kukharenkoite-(La) (Ba2La(CO3)3F): theory against experiment

### Volume
| source | value | notes |
|---|---|---|
| r2SCAN meta-GGA | 13.65 Å³/atom | calculated |
| expt. | 13.68 Å³/atom | diffraction |